Simulation summary

HSE06+BSE run on Ba3HfZrTiO9 (P3m1), +2% biaxial strain in the (0001) plane finished: binding energy of the lowest zero-momentum exciton = 0.721 eV, index of refraction n at a wavelength of 589 nm accounting for electron-hole attraction = 2.239
r2SCAN run on K2CdSiS4 (No. 121) finished: hole effective mass (harmonic mean over directions) = 1.600 m₀
r2SCAN run on Cs2HfCl4Br2 (No. 12), +3% biaxial (100) strain at constant perpendicular cell length finished: energy relative to the unstrained structure = 4.747 meV/atom, average in-plane stress (σ_xx + σ_yy)/2 (tensile > 0) = 0.674 GPa
rev-vdW-DF2 run on skippenite (Bi2Se2Te) (No. 166), at 3 GPa finished: calculated band gap E_g = 0.46 eV [expt.: Bi2Se2Te (alloy, R-3m) at ambient pressure: band gap = 0.25 eV (ARPES at 10-80 K)]
PET-MAD-S 1.6 (machine-learned potential) run on AgTlSe2 (No. 166), -1.2% (11-20) biaxial strain finished: energy relative to the unstrained structure = 1.626 meV/atom, average in-plane stress (σ_xx + σ_yy)/2 (tensile > 0) = -0.966 GPa
HSE06 run on Ti2ZnAl3 (No. 65) finished: near-Fermi-level density of states (DOS, window half-width ≈ 0.2 eV) = 0.340 states/eV per atom
MACE-MPA-0 (machine-learned potential) run on HfNi2P2 (P-3m1) finished: C44 = 68.91 GPa, Poisson's ratio (Voigt–Reuss–Hill average) = 0.298, longitudinal sound velocity v_l (polycrystalline) = 5.555 km/s, transverse wave speed c_T in a polycrystalline solid = 2.978 km/s, elastic Debye temperature θ_D = 407.1 K
r2SCAN+D3(BJ) run on orthorhombic Sb2Se3, -3% biaxial (100) strain at constant perpendicular cell length finished: lowest ω_opt(Γ) (< 0 if imaginary) = 21.80 1/cm